BiSbTe3 (space group Immm) by MACE-MPA-0 (machine-learned potential) (remark: doubtful: it relaxed to a cell whose proportions differ from the given one's by over 8%) -> polycrystalline shear modulus in the Voigt-Reuss-Hill approximation 8.80 GPa, E_Hill 24.47 GPa
MoWSi4 (100) surface (space group C2/m), 7.8 Å thick by AM05 -> E_vac − EF 4.36 eV
MnIr (110) surface (space group P4/mmm), 9.2 Å thick by LDA (remark: doubtful) -> mean nearest-neighbor separation 2.563 angstrom, distance between the top and bottom atomic planes of the slab 7.663 angstrom, shortest nearest-neighbor distance 2.551 angstrom
Ca3BN3 (110) surface (space group P4/mmm), 12.5 Å thick by PBE (remark: doubtful: it includes the strain energy of another functional's geometry) -> γ_surf 0.65 J m-2
Ga5P3As2 (11-20) surface (space group R3m), 7.9 Å thick by PBE -> electron affinity (EA) 4.00 eV
calcite-type magnesium carbonate, neutral O-site vacancy (VO), 30-atom cell, μi = μi(pure element) by optB88-vdW (remark: doubtful: it includes the strain energy of another functional's geometry) -> ΔEf 5.15 eV
ThRh2Si2 (space group I4/mmm), (100) surface, 8.1 Å film by PBEsol -> E_vac − EF 4.19 eV
ZrHfBa2O6 (space group P4/mmm) by r²SCAN+D3(BJ)-ATM -> bulk modulus B0 170 GPa
Pt3InAgO8 (space group R3m), neutral O-site vacancy (VO) (site 2 of 4), 26-atom cell, μi = μi(pure element) by SevenNet-0 (machine-learned potential) -> ΔEf 2.00 eV
rocksalt titanium(III) nitride (110) surface (space group Fm-3m), 10.5 Å thick by PBE -> mean nearest-neighbor separation 2.059 angstrom, distance between the top and bottom atomic planes of the slab 8.938 angstrom, shortest nearest-neighbor distance 1.990 angstrom
Al2Cu3Co (space group R-3m) by PBEsol -> cell length a 3.856 angstrom, c-axis lattice parameter 19.99 angstrom, volumetric mass density 5.875 g/cc, mean nearest-neighbor separation 2.356 angstrom, shortest nearest-neighbor distance 2.316 angstrom
PdTiSi2 (010) surface (space group Pmc2_1), 9.6 Å thick by PBE -> γ_surf 1.27 J m-2
CuPt-ordered In2SbAs by PBE -> heat of formation -0.16 eV/atom
Ni2RuSi6 (110) surface (space group Immm), 9.5 Å thick by PET-OMat-S (machine-learned potential) -> γ_surf 1.19 J m-2
ZnCdLi2P2 (space group R3m), neutral P-site vacancy (VP) (next to 3 Cd, 4 Li and 1 Zn), 24-atom simulation cell by PBE -> computed widest DOS gap near the Fermi level EF 0.409 eV, computed occupied-unoccupied gap 0.000 eV
Ni3CoRh (space group Imm2) by PBEsol -> volumetric mass density 10.07 g/cc, mean nearest-neighbor separation 2.429 angstrom, cell length a 2.524 angstrom, lattice parameter b 3.525 angstrom, c-axis lattice parameter 12.53 angstrom, average distance from Co to its 12 nearest neighbors 2.485 angstrom
Cd4TeS3 (space group Pm-3m) by r2SCAN (remark: doubtful: the cell and its end members may not have kept one structure) -> E_mix (ref. CdTe and CdS, both Fm-3m) 83.41 meV atom⁻¹
SrBaNb2O6 (space group Fm-3m), neutral Sr interstitial, 30-atom cell, from the pure elements by SevenNet-l3i5 (machine-learned potential) -> ΔEf 5.25 eV
BiInCa4 (space group P4mm) by PBE -> cell length a 4.897 angstrom, c-axis lattice parameter 8.554 angstrom
vanadium(IV) oxide(B) (space group C2/m), (100) slab, 11.5 Å thick by r2SCAN -> density of states within about 0.4 eV of the Fermi energy 0.299 states/eV per atom, degree of spin polarisation around EF 98.24 %, largest atomic spin magnetic moment 1.149 μ_B
cubic palladium diselenide (001) surface, 6.2 Å thick by PBE -> E_vac − EF 5.11 eV [observed: PdSe2 (puckered pentagonal layered, Pbca): work function = 4.88 eV (film, 20 layers, Kelvin probe force microscopy)]
GaAlTi2O6 (space group R3) by PBEsol -> volumetric mass density 4.866 g/cc, mean nearest-neighbor separation 1.920 angstrom, cell length a 5.024 angstrom, c-axis lattice parameter 13.51 angstrom, average distance from Ga to its 6 nearest neighbors 2.035 angstrom, average distance from Ti to its 6 nearest neighbors 2.038 angstrom
GaAgBr4 (space group C2/m) by PET-OMat-S+D3(BJ) (machine-learned potential) -> lowest ω_opt(Γ) (< 0 if imaginary) 41.47 cm⁻¹
C15 CaAl2 (space group Fd-3m) by TPSS -> density of states within about 0.4 eV of the Fermi energy 0.514 states/eV per atom